Calculations on InN₃ScY (No. 8) with PET-OMat-S (machine-learned potential) yield a Hill-averaged shear modulus GH of 98.77 GPa and a VRH-averaged elastic modulus E of 246.5 GPa.

Calculations on InAlS3 (P63/mmc) with PET-OMat-S (machine-learned potential) yield a Hill-averaged shear modulus GH of 32.31 GPa, a VRH-averaged elastic modulus E of 85.13 GPa, a second-order elastic constant C11 of 114.8 GPa, a second-order elastic constant C12 of 75.24 GPa, a second-order elastic constant C13 of 44.20 GPa and a second-order elastic constant C33 of 141.8 GPa.

Calculations on InGaAlP3 (P3m1) with GFN1-xTB (tight binding) yield a Hill-averaged shear modulus GH of 31.28 GPa, a VRH-averaged elastic modulus E of 81.74 GPa, a second-order elastic constant C11 of 111.7 GPa, a second-order elastic constant C12 of 52.18 GPa, a second-order elastic constant C13 of 40.11 GPa and a second-order elastic constant C33 of 147.3 GPa.

With MACE-MPA-0 (machine-learned potential), we obtain for GaAlBi2 (Pmc21) a Hill-averaged shear modulus GH of 17.06 GPa, a VRH-averaged elastic modulus E of 45.37 GPa, a polycrystalline Poisson's ratio ν (Hill average) of 0.330, a vL (polycrystal) of 3.221 km/s, a polycrystalline transverse sound velocity of 1.625 km/s and a Debye temperature (elastic) of 169.0 K.

Calculations on elemental sulfur (No. 152) with PET-MAD-S 1.6 (machine-learned potential) yield a Hill-averaged shear modulus GH of 4.89 GPa, a VRH-averaged elastic modulus E of 12.69 GPa, a second-order elastic constant C11 of 7.24 GPa, a second-order elastic constant C12 of 3.45 GPa, a second-order elastic constant C13 of 5.75 GPa and a second-order elastic constant C33 of 95.11 GPa. Experiment gives S (Fddd) a Young's modulus of 19.5 GPa. Experiment gives S (orthorhombic, Fddd) a shear modulus of 5.3 GPa (single crystal, 298 K, isotropic average).

With MACE-MPA-0 (machine-learned potential), we obtain for SeTe₃Zn₄ (No. 115) a Hill-averaged shear modulus GH of 21.24 GPa, a VRH-averaged elastic modulus E of 55.47 GPa, a second-order elastic constant C11 of 81.51 GPa, a second-order elastic constant C12 of 22.46 GPa, a second-order elastic constant C13 of 39.04 GPa and a second-order elastic constant C33 of 64.32 GPa.

With PET-OMAD-S (machine-learned potential), we obtain for Ge₂Si₂Ti₃Zr (No. 6) a Hill-averaged shear modulus GH of 82.41 GPa, a VRH-averaged elastic modulus E of 205.4 GPa, a polycrystalline Poisson's ratio ν (Hill average) of 0.246, a vL (polycrystal) of 6.532 km/s, a polycrystalline transverse sound velocity of 3.789 km/s and a Debye temperature (elastic) of 499.2 K.

With MACE-MPA-0 (machine-learned potential), we obtain for CGe₂Pb (No. 160) a Hill-averaged shear modulus GH of 23.41 GPa, a VRH-averaged elastic modulus E of 61.57 GPa, a second-order elastic constant C11 of 91.28 GPa, a second-order elastic constant C12 of 43.64 GPa, a second-order elastic constant C13 of 32.31 GPa and a second-order elastic constant C33 of 99.57 GPa.

Calculations on As₃Cd₂Na₅ (No. 139) with PET-OMat-S (machine-learned potential) yield a Hill-averaged shear modulus GH of 18.33 GPa, a VRH-averaged elastic modulus E of 45.67 GPa, a second-order elastic constant C11 of 61.21 GPa, a second-order elastic constant C12 of 13.58 GPa, a second-order elastic constant C13 of 18.89 GPa and a second-order elastic constant C33 of 45.48 GPa.

With r2SCAN+rVV10, we obtain for zinc-blende mercury(II) selenide (No. 216) a Hill-averaged shear modulus GH of 12.54 GPa, a VRH-averaged elastic modulus E of 34.89 GPa, a second-order elastic constant C11 of 61.89 GPa, a second-order elastic constant C12 of 49.24 GPa, a second-order elastic constant C44 of 19.77 GPa and a polycrystalline Poisson's ratio ν (Hill average) of 0.391. Experimentally, it has a shear modulus of 14.8 GPa (isotropic average of measured elastic constants), a C11 of 59.5 GPa (300 K, 10 MHz ultrasonic pulse-echo), a C12 of 44 GPa (300 K), a C44 of 22.7 GPa (zinc blende, 292 K, ultrasound) and a Poisson's ratio of 0.361 (isotropic average of measured elastic constants).

With GGA-PBEsol, we obtain for CCd₃Sc (No. 221) (on the lattice of ScAg3C) a Hill-averaged shear modulus GH of 48.79 GPa, a VRH-averaged elastic modulus E of 133.7 GPa, a second-order elastic constant C11 of 261.9 GPa, a second-order elastic constant C12 of 127.7 GPa and a second-order elastic constant C44 of 39.32 GPa.

Calculations on PdPtSi₄Ti₂ (No. 6) with MACE-MPA-0 (machine-learned potential) (remark: doubtful: it relaxed to a cell whose proportions differ from the given one's by over 8%) yield a Hill-averaged shear modulus GH of 38.27 GPa, a VRH-averaged elastic modulus E of 102.8 GPa, a polycrystalline Poisson's ratio ν (Hill average) of 0.343, a vL (polycrystal) of 4.879 km/s, a polycrystalline transverse sound velocity of 2.384 km/s and a Debye temperature (elastic) of 318.4 K.